First-principles data

SnMoO4 [Cmmm] was studied in GGA-PBE, where its atomic volume equals 12 A^3/atom. Li2Sn [Fm-3m] was studied in GGA-PBEsol, where its atomic volume equals 23 A^3/atom. Within PET-MAD-S 1.6 (machine-learned potential), NaCl-type strontium sulfide (ε_[001] = +3%, uniaxial) is found to have an atomic volume of 28 A^3/atom. Measurements on unstrained SrS (Fm-3m) find a volume of 27.26 Å³/atom (diffraction). Within SCAN, CsCl-type silver(I) fluoride is found to have an atomic volume of 13 A^3/atom. Experiment gives AgF (Fm-3m) a volume of 14.89 Å³/atom (diffraction). Within r2SCAN meta-GGA, Ta2Zr3MoC6 [P3m1] is found to have an atomic volume of 12 A^3/atom. ordered Hf0.5Zr0.5N [P-6m2] was studied in PET-OMat-S (machine-learned potential), where its atomic volume equals 12 A^3/atom. InGaScAs3 [P3m1] was studied in SevenNet-0 (machine-learned potential), where its atomic volume equals 27 A^3/atom. rock-salt lithium chloride [Fm-3m] (+2% biaxial strain parallel to (111)) was studied in DFT-LDA, where its atomic volume equals 16 A^3/atom. Experimentally, unstrained LiCl (Fm-3m) has a volume of 17.00 Å³/atom (diffraction). Within SevenNet-l3i5 (machine-learned potential), Zn4AlVO8 [P2/m] is found to have an atomic volume of 11 A^3/atom. Within GGA-PBE, tetragonal barium peroxide [I4/mmm] (+1.6% biaxial strain parallel to (100)) is found to have an atomic volume of 18 A^3/atom. When unstrained BaO2 (I4/mmm) is measured, the volume is 16.52 Å³/atom (diffraction). monoclinic indium germanate (P = 15 GPa) was studied in PET-OMAD-S (machine-learned potential), where its atomic volume equals 12 A^3/atom. As measured, In2Ge2O7 (C2/m) at ambient pressure has a volume of 12.54 Å³/atom (diffraction). Li4C2N3F3 [P-62m] was studied in PBE+D3(BJ), where its atomic volume equals 10 A^3/atom. SbAlPAs [P3m1] was studied in GGA-PBEsol, where its atomic volume equals 26 A^3/atom. Within SevenNet-l3i5 (machine-learned potential), ScCoTe [P4/nmm] is found to have an atomic volume of 20 A^3/atom. Within EAM (force field), CuTa [Cmcm] (remark: doubtful: it relaxed to a cell whose proportions differ from the given one's by over 8%) is found to have an atomic volume of 14 A^3/atom. Within GFN1-xTB (tight binding), 2H-Si0.5Ge0.5 (ε_[11-20] = -3%, uniaxial) is found to have an atomic volume of 23 A^3/atom.